DFT results

CrB-type CaSi, pressure: 4 GPa by PBE (remark: doubtful) → Fermi velocity averaged over the Fermi surface 3.426 10⁵ m/s
CsO (Immm), on the lattice of RbO by r2SCAN (remark: without LO-TO splitting) → highest-frequency Γ mode without LO–TO splitting 888 cm^-1; vs observed: unstrained CsO (Immm): highest zone-centre phonon 742.5 cm⁻¹ (powder, Raman)
cubic NaGeI<sub>3</sub> by r2SCAN → ΔH<sub>f</sub> -0.7 eV per atom
Nb<sub>2</sub>CAs MAX phase, under biaxial strain of +1.2% in the (0001) plane by r2SCAN+rVV10 → electronic DOS in a window of about ±0.2 eV centered on the Fermi energy 0.316 states/eV per atom